[DFT-PBEsol] Co6Pd (I4/mmm), (100) surface, 5.1 Å film (remark: doubtful: the cells may differ in a second way, such as a distortion that only some of them made, so their differences needn't come from the stated change): work function = 4.59 eV
[vdW-DF3-opt2] ordered Al0.75Ga0.25P0.5As0.5 (I4/mmm): density of states within about 0.4 eV of the Fermi level = 0.426 states/eV per atom, energy of mixing from Al2PAs and Ga2PAs in the P4/mmm structure = 12.21 meV/atom
[DFT-r2SCAN] PtHf2S3Se3, point defect Bi_Se (site 1 of 3) in a sheet, 1 in 9 (remark: doubtful): ionization energy = 5.03 eV
[r2SCAN+D4] ordered AlP0.4As0.6 (C2) (remark: doubtful): mean electron effective mass = 0.32 m_e
[DFT-PBEsol] CaMgNi2In4 (Amm2), Zr substituting for Ca, 1 in 4: substitution energy = 0.43 eV
[DFT-HSE06] La8Ag2Al (C2/m) (remark: doubtful: it includes the strain energy of another functional's geometry): formation energy = -0.18 eV/atom
[PET-OMAD-S (machine-learned potential)] Ga3PdSr3 (P-1), neutral point defect H_i, 28-atom cell, from the pure elements: formation energy = -0.50 eV
[PET-OMat-S (machine-learned potential)] ZnAgMn (P4/nmm): elastic constant C44 = 58.50 GPa, Poisson's ratio (Hill average) = 0.321, longitudinal speed of sound in a polycrystal = 4.333 km/s, transverse speed of sound in a polycrystal = 2.226 km/s, elastic Debye temperature = 302.9 K
[DFT-r2SCAN] Ti6CBi2(1 0 1) surface (I4/mmm), 19.4 Å film (remark: doubtful: the average over energy may be far from the value at the Fermi level itself, and can even change the other way): density of states within about 0.2 eV of the Fermi level = 0.939 states/eV per atom
[DFT-r2SCAN] BiAg2Pd5 (C2/m), neutral point defect Vac_Ag, 32-atom cell: mean outward shift of the defect site's first shell of neighbours = -0.034 Å, largest shift of a host atom = 0.045 Å
[DFT-HSE06] SnCaO3 (P2_1/c), point defect N_O (next to 1 Sn), 1 in 24: computed widest gap near the Fermi level = 2.756 eV, computed gap between filled and empty levels = 2.756 eV, net spin moment of the cell = 1 μB, largest spin moment on one atom = 0.728 μB; vs measured: undoped SnCaO3 (Pnma): band gap = 4.6 eV (powder, diffuse reflectance)
[HSE12s] Au3Co2Hf3 (P-62m): computed band gap = 0.00 eV
[r2SCAN+SOC] YIr2GaSi (P4/nmm): volume = 17.1 Å³/atom
[DFT-PBEsol] Y5P4S, (100)-cut slab, about 9 Å thick ({310} on the underlying cubic axes), with La for the outermost Y: work function = 2.95 eV
[DFT (LDA)] Al2Zn2Ca (I4/mmm): bulk modulus = 74 GPa
[DFT-r2SCAN] Co2NiCuAl4 (Amm2), neutral Cu vacancy, 32-atom cell, from the pure elements: formation energy = 0.18 eV
[HISS] Hf2Ge (I4/mcm), point defect Be_Ge, 12.5% Be: density of states within about 0.4 eV of the Fermi level = 0.383 states/eV per atom
[PET-OMAD-S (machine-learned potential)] Zn4Hg2S3Se3 (P1), point defect Bi_S (site 2 of 3), 1 in 6: substitution energy = 2.32 eV
[MACE-MPA-0+D3(BJ) (machine-learned potential)] BaSiTe3(1 0 0) surface (P-1), 5.6 Å film: surface energy = 0.25 J/m2
[DFT-HSE06] Sn3Nb4(1 0 1) surface (I4/mmm), 3.5 Å film: computed band gap = 0.00 eV
[DFT-HSE06] MoWSi3C5 (R3m), point defect B_C (next to 1 Mo and 3 Si), 1 in 20 (remark: doubtful: it includes the strain energy of another functional's geometry): substitution energy = 1.10 eV
[DFT-HSE06] CaLaPt4 (F-43m): density of states within about 0.4 eV of the Fermi level = 0.508 states/eV per atom
[DFT (LDA)] Ti2CaN3(0 1 0) surface (Immm), 4.1 Å film: density of states within about 0.2 eV of the Fermi level = 0.480 states/eV per atom
[DFT (LDA)] Cu16FeBe15 (Fm-3m): density of states within about 0.4 eV of the Fermi level = 0.329 states/eV per atom, spin polarisation near the Fermi level = -20.60 %, largest spin moment on one atom = 1.402 μB